Calculated properties

Formula, Space group, Case, Theory, Remark, Cell volume per atom [Å^3/atom], lab value
Co3Sn2S2, R-3m, no spin, DFT (PBEsol), -, 14.9, Co3Sn2S2 (R-3m): volume = 15.54 Å³/atom (diffraction)
B2 PtTi, -, -, DFT (PBEsol), -, 15.5, volume = 16.26 Å³/atom (diffraction)
C5GeSn6, P3m1, at 4 gigapascals, DFT-LDA, -, 16.6, -
BiO4Se2Y3, Amm2, biaxially strained by +1% in the (010) plane, PET-MAD-S 1.6 (machine-learned potential), -, 18.1, -
WMoN2, Imm2, -1% uniaxial strain along [100], DFT (PBEsol), -, 9.8, -
ErYZnCd, F-43m, -, PET-OMat-S (machine-learned potential), -, 24.4, -
Li-Ni-Cu-Sn compound LiNi3Cu3Sn, Amm2, biaxially strained by -1.6% in the (100) plane, r2SCAN meta-GGA, -, 12.0, -
O4SeTa2, C2/m, at 6 gigapascals, DFT (PBEsol), -, 20.2, -
Ge2HfSi6Ti3, P2, at 12 gigapascals, DFT (PBE), -, 14.1, -
manganese ruthenium platinum carbide (Mn6RuPtC2), P4/mmm, -, MACE-MPA-0 (machine-learned potential), -, 11.4, -
titanium tantalum niobium nitride (TiTa2Nb2N5), C2/m, biaxially strained by +2% in the (010) plane, DFT (PBEsol), -, 10.6, -
Cd4HgSSe4, R3m, at 4 gigapascals, MACE-MPA-0 (machine-learned potential), -, 27.3, -
magnesium cadmium zinc oxide (MgCdZnO3), P3m1, biaxially strained by +0.5% in the (0001) plane, MACE-MPA-0 (machine-learned potential), -, 13.8, -
BeZnSe2, P3m1, -, DFT (PBE), -, 20.4, -
δ-tungsten mononitride, -, -, DFT (PBE), -, 10.3, volume = 10.23 Å³/atom (diffraction)
Hg2PbSeTe2, Imm2, -, DFT (PBEsol), -, 36.1, -
P2SZn4, P4/mmm, -, DFT (PBE), -, 18.1, -
beta-stannous telluride, -, -, SevenNet-l3i5 (machine-learned potential), -, 33.0, volume = 31.11 Å³/atom (diffraction)
Fe2PtNi, Pmmm, -1.2% uniaxial strain along [010], SevenNet-0 (machine-learned potential), -, 12.2, -
KBiHf2O6, I-42m, -, DFT (PBEsol), -, 13.4, -
δ-AlHO2, Pmn2_1, -, DFT (PBE), -, 7.3, volume = 7.05 Å³/atom (diffraction)
Sn7Si9, R3m, -3% biaxial strain in the (0001) plane, DFT-LDA, -, 23.9, -
V-Mn-Tl compound VMn2Tl, Fm-3m, -, r2SCAN meta-GGA, doubtful, 16.7, -
barium chromium tantalum oxide (BaCr2Ta2O9), Cmc2_1, -, PBE+U, -, 13.7, -